DFT results

[r2SCAN] tetragonal ThFe2P2 (P4/nmm, tetragonal) (remark: the magnetic order is undecided): largest atomic moment = 2.71 μB, magnetisation = 0.39 T, size of the spin polarisation at Fermi level = 17 %, lead of parallel spins over the best other order = 1 meV per magnetic atom
[r2SCAN] orthorhombic FeNiSi (Pnma, orthorhombic): largest atomic moment = 2.32 μB, magnetisation = 0.00 T, size of the spin polarisation at Fermi level = 0.0 %, lead of parallel spins over the best other order = -18 meV per magnetic atom
[r2SCAN] triclinic Cu8(AsPO7)(P2O7)3 (P1, triclinic) (remark: the magnetic order is undecided): largest atomic moment = 0.72 μB, magnetisation = 0.00 T, lead of parallel spins over the best other order = -21 meV per magnetic atom
[r2SCAN] trigonal SrCo3O6 (P-31m, trigonal) (remark: the magnetic order is undecided): largest atomic moment = 0.34 μB, magnetisation = 0.00 T, size of the spin polarisation at Fermi level = 0.0 %, lead of parallel spins over the best other order = -1 meV per magnetic atom
[r2SCAN] orthorhombic Fe8Rh3Al (Pmmm, orthorhombic): largest atomic moment = 3.25 μB, magnetisation = 1.90 T, size of the spin polarisation at Fermi level = 53 %, lead of parallel spins over the best other order = 24 meV per magnetic atom
[r2SCAN+U] low-temperature monoclinic Sr3Cr2O8: largest atomic moment = 0.77 μB, magnetisation = 0.00 T, lead of parallel spins over the best other order = -1 meV per magnetic atom; vs measured: saturation moment per atom = 0.1515 μB (monoclinic, orbitally ordered, single crystal, in a saturating field, 1.5 K, pulsed high-field magnetisation)
[r2SCAN] BaFe2Se4 (I4/m): largest atomic moment = 3.27 μB, magnetisation = 0.00 T; vs measured: ordered moment = 2.09 μB (for Fe, at 2 K, by neutron diffraction, on a powder)
[PBEsol] orthorhombic Na3Fe2S4 (Cmmm, orthorhombic): largest atomic moment = 2.73 μB, magnetisation = 0.00 T, size of the spin polarisation at Fermi level = 0.0 %, lead of parallel spins over the best other order = -200 meV per magnetic atom
[r2SCAN] monoclinic Cr3Mn5As8 (C2/m, monoclinic): largest atomic moment = 3.79 μB, magnetisation = 1.16 T, size of the spin polarisation at Fermi level = 19 %, lead of parallel spins over the best other order = 23 meV per magnetic atom
[PBE] tetragonal Cs5GdO4 (I-4, tetragonal): largest atomic moment = 6.75 μB, magnetisation = 0.28 T, lead of parallel spins over the best other order = 0.0 meV per magnetic atom
[r2SCAN] orthorhombic Tl4Cu3F12 (Immm, orthorhombic): largest atomic moment = 1.11 μB, magnetisation = 0.04 T, lead of parallel spins over the best other order = -117 meV per magnetic atom
[r2SCAN+rVV10] ThMn6Sn6 (Immm): largest atomic moment = 3.71 μB, magnetisation = 0.93 T, size of the spin polarisation at Fermi level = 55 %, lead of parallel spins over the best other order = 21 meV per magnetic atom
[r2SCAN+U] orthorhombic Cs2FeO(AsO4) (C2221, orthorhombic): largest atomic moment = 3.72 μB, magnetisation = 0.00 T, lead of parallel spins over the best other order = -205 meV per magnetic atom
[r2SCAN] MnIrAs (Pnma): largest atomic moment = 3.97 μB, magnetisation = 1.01 T, size of the spin polarisation at Fermi level = 4 %
[r2SCAN] rhombohedral FeAlO3 (R3c, rhombohedral): largest atomic moment = 3.77 μB, magnetisation = 0.00 T, lead of parallel spins over the best other order = -213 meV per magnetic atom; vs measured: FeAlO3 (orthorhombic, Pna21): saturation moment per atom = 0.08 μB (powder, approximate, spontaneous magnetization per Fe)
[r2SCAN+U] tetragonal rubidium tetrafluoroferrate(III) (P4/mbm, tetragonal): largest atomic moment = 4.03 μB, magnetisation = 0.00 T, lead of parallel spins over the best other order = -92 meV per magnetic atom
[r2SCAN] cubic TiFe3Co8Al4 (Pm-3m, cubic): largest atomic moment = 2.96 μB, magnetisation = 1.01 T, size of the spin polarisation at Fermi level = 99 %, lead of parallel spins over the best other order = 137 meV per magnetic atom
[PBE] cubic SrCu3Mn4O12 (Im-3, cubic): largest atomic moment = 2.27 μB, magnetisation = 0.54 T, lead of parallel spins over the best other order = 38 meV per magnetic atom
[r2SCAN+U] orthorhombic Ac4NiPdO8 (Cmmm, orthorhombic): largest atomic moment = 1.60 μB, magnetisation = 0.00 T, lead of parallel spins over the best other order = -30 meV per magnetic atom
[HSE06] rhombohedral AlCr(BO3)2 (R-3, rhombohedral): largest atomic moment = 2.50 μB, magnetisation = 0.42 T, lead of parallel spins over the best other order = 0.0 meV per magnetic atom
[r2SCAN+U] trigonal MnTcI3Br3 (P3, trigonal): largest atomic moment = 4.51 μB, magnetisation = 0.00 T, lead of parallel spins over the best other order = -13.5 meV per magnetic atom
[r2SCAN] cubic TaNi (Pm-3m, cubic): largest atomic moment = 0.42 μB, magnetisation = 0.32 T, size of the spin polarisation at Fermi level = 26 %, lead of parallel spins over the best other order = 7 meV per magnetic atom
[r2SCAN+U] orthorhombic NiMnF8 (Imm2, orthorhombic) (remark: the magnetic order is undecided): largest atomic moment = 2.35 μB, magnetisation = 0.32 T, lead of parallel spins over the best other order = 0.0 meV per magnetic atom
[r2SCAN+rVV10] trigonal MnPtTe3 (P-3m1, trigonal): largest atomic moment = 4.05 μB, magnetisation = 0.00 T, size of the spin polarisation at Fermi level = 0.0 %, lead of parallel spins over the best other order = -319 meV per magnetic atom